DFT results

Calculations on AlRbPH (P6_3mc) with PET-OMat-S (machine-learned potential) yield a lowest optical phonon at the zone centre (negative if imaginary) of 57.25 cm⁻¹.
With HSEsol+SOC, we obtain for Mg2GeZn2O5 (R3m) a volume of 12.3 Å³ per atom.
Calculations on AuCaAs (P6_3mc) with DFT (LDA) yield a bulk modulus of 70 GPa.
Calculations on Mn2N (Pnnm) with r2SCAN+rVV10 yield a magnetic moment of 1.66 μB per atom.
Calculations on Bi3AgS6 (P-1) (uniaxial strain ∥ [010]: -0.8%) with DFT-HSE06 yield a computed band gap of 0.00 eV.
Calculations on Zr3Mg (I4/mmm) (+1.5% (001) biaxial strain) with DFT-HSE06 yield a lowest optical phonon at the zone centre (negative if imaginary) of 67.38 cm⁻¹.
With rev-vdW-DF2, we obtain for AuAg2Na3F6 (C2/m) (+1.6% (001) biaxial strain, out-of-plane dimension fixed) an energy relative to the unstrained cell of 0.467 meV/atom and a mean in-plane stress, positive in tension of 0.880 GPa.
With PET-MAD-S 1.6+D3(BJ) (machine-learned potential), we obtain for Au2Li6IBr3 (C2) a formation energy of -1.23 eV per atom.
In the lab, InN (P63mc) shows a volume of 15.39 Å³/atom (diffraction). With DFT-PBEsol, we obtain for InN (R3m) a volume of 15.5 Å³ per atom.
With r2SCAN+D3(BJ)-ATM, we obtain for MgWPt2 (P4/mmm) a density of states within about 0.2 eV of the Fermi level of 0.480 states/eV per atom.
Calculations on AgNi3Co2 (P4/mmm) (-0.75% (001) biaxial strain) with DFT-PBEsol yield a lowest optical phonon at the zone centre (negative if imaginary) of 88.49 cm⁻¹.
Calculations on KInS2 (R3m) with TPSSh yield a computed smallest direct gap of 2.966 eV.
Measurements on unstrained Mg2Si (cubic, Fm-3m) find a band gap of 0.77 eV. Calculations on cubic Mg2Si (-2% (111) biaxial strain) with DFT-HSE06 yield a computed band gap of 0.47 eV.
With DFT-r2SCAN, we obtain for HfFe4Si3 (P4/mmm) a density of 8.873 g/cm³, a mean distance to the nearest neighbour of 2.424 Å, a lattice constant a of 3.990 Å, a lattice constant c of 5.715 Å and a mean distance from the Hf site to its 8 nearest neighbours of 2.519 Å.
Calculations on Ga2InP3 (I-4m2) with DFT (LDA) yield a computed smallest direct gap of 1.148 eV.
Experimentally, In0.5Ga0.5N (alloy, wurtzite, P63mc) has a band gap of 1.75 eV (film, 295 K, optical absorption). With TASK, we obtain for InGaN2 (P3m1) (at 3 GPa) a computed smallest direct gap of 1.274 eV.
Calculations on InIrZrMg (F-43m) (uniaxial strain ∥ [110]: +3%) with DFT-PBEsol yield an energy relative to the unstrained cell of 6.706 meV/atom and a uniaxial stress, positive in tension of 4.152 GPa.
Calculations on MoV5 (P-3m1) (+2.4% (0001) biaxial strain, out-of-plane dimension fixed) with HISS (remark: doubtful: it relaxed to a cell whose proportions differ from the given one's by over 8%) yield a density of states within about 0.2 eV of the Fermi level of 0.919 states/eV per atom, an energy relative to the unstrained cell of 19.53 meV/atom and a mean in-plane stress, positive in tension of 9.624 GPa.
As measured, unstrained MoO3 (Pnma) has a highest zone-centre phonon of 996 cm⁻¹ (298 K, b_u Mo-O1 stretch, infrared spectroscopy). With rVV10, we obtain for MoO3-II (P2_1/m) (uniaxial strain ∥ [001]: -0.75%) (remark: without LO-TO splitting) a highest zone-center phonon of 994 cm⁻¹.
When V (Im-3m) is measured, the band gap is 0 eV (a metal, no gap). With GW (G₀W₀@PBEsol), we obtain for body-centered cubic V a computed band gap of 0.00 eV.
Calculations on AlInBeSe4 (I-4) with mTASK yield a hole mass (harmonic mean over directions) of 0.503 m_e.
Calculations on V2Se3Te (P-6m2) with SCAN+rVV10 yield a density of states within about 0.4 eV of the Fermi level of 0.326 states/eV per atom, a spin polarisation near the Fermi level of 1.05 % and a largest spin moment on one atom of 1.178 μB.
Calculations on YSc2GaN4 (Pmmm) with PET-OMAD-S (machine-learned potential) yield a lowest optical phonon at the zone centre (negative if imaginary) of -97.52 cm⁻¹.
Calculations on ZnCdMg2Te4 (Cm) (uniaxial strain ∥ [010]: -1.5%) with DFT-PBEsol yield an energy relative to the unstrained cell of 0.930 meV/atom and a uniaxial stress, positive in tension of -0.622 GPa.